Simulation summary

Within r²SCAN, MnPd₂Ga [I4/mmm] is found to have an electronic density of states near the Fermi level (within about 0.2 eV) of 0.427 states/eV per atom, an average vF of 5.708 10⁵ m/s, a spin polarization near EF of -17.69 % and a largest local magnetic moment (spin contribution) of 3.954 μB.
CrGa [Fd-3m] was studied in PBEsol+DMFT, where its largest paramagnetic-state d-shell local moment at long times equals 1.339 μB, its highest instantaneous on-site magnetic moment of the d electrons equals 2.558 μB and its m*/m_band equals 2.470.
Within r²SCAN+rVV10, CdSiS [P3m1] is found to have a theoretical bandgap energy of 0.5 eV.
HfNbSe₂Te₂ [C2/m] was studied in r²SCAN+rVV10 (remark: doubtful: it includes the strain energy of another functional's geometry), where its formation enthalpy equals -1.0 eV per atom.
PbHgSSe [P2/m] was studied in PBEsol, where its V/N equals 24 Å3/atom.
W₂GaC [R3̄m] was studied in PBEsol, where its V/N equals 13 Å3/atom.
Bi₂Te₃ [C2/m] was studied in LDA, where its electronic density of states near the Fermi level (within about 0.2 eV) equals 0.077 states/eV per atom.
MgLaCo2Sb2 [P-3m1] was studied in PET-OMat-S (machine-learned potential), where its G_Hill equals 46.68 GPa, its modulus of elasticity (Hill average) equals 117.4 GPa, its elastic stiffness constant C11 equals 159.8 GPa, its elastic stiffness constant C12 equals 48.94 GPa, its elastic stiffness constant C13 equals 51.01 GPa and its elastic stiffness constant C33 equals 112.5 GPa.
Ge₃Si₃N₈ [R3] (+3% strain applied along the [0001] axis) was studied in HSE06, where its V/N equals 11 Å3/atom.
FeMoCo16 [C2/m] was studied in r²SCAN, where its net spin moment equals 1.7 μB/atom.
Ta₃Pd₂PtIn₃ [P6̄2m] was studied in MACE-MPA-0 (machine-learned potential), where its lowest zone-center optical phonon frequency (negative if imaginary) equals 53.44 cm⁻¹.
Within r²SCAN+D3(BJ), C₁₄H₈Se₂ [P2₁/c] (pressure: 3 GPa) is found to have a V/N of 10 Å3/atom. Experiment gives C14H8Se2 (P21/c) at ambient pressure a volume of 12.07 Å³/atom (298 K, diffraction).
Within rVV10, C₆H₈N₂O₂ [P2₁/c] (pressure: 1.5 GPa) is found to have a V/N of 8 Å3/atom. As measured, C6H8N2O2 (P21/c) at ambient pressure has a volume of 8.64 Å³/atom (173 K, diffraction).
Within PBEsol, CsIrF₆ [R3̄m] (+0.75% strain applied along the [0001] axis) is found to have a V/N of 18 Å3/atom.
In₄Al₃Sb₇ [R3m] (ε_biax = +3% in the (0001) plane) was studied in PBEsol, where its V/N equals 34 Å3/atom.
TaRuCo₂ [I4/mmm] was studied in r²SCAN, where its V/N equals 13 Å3/atom.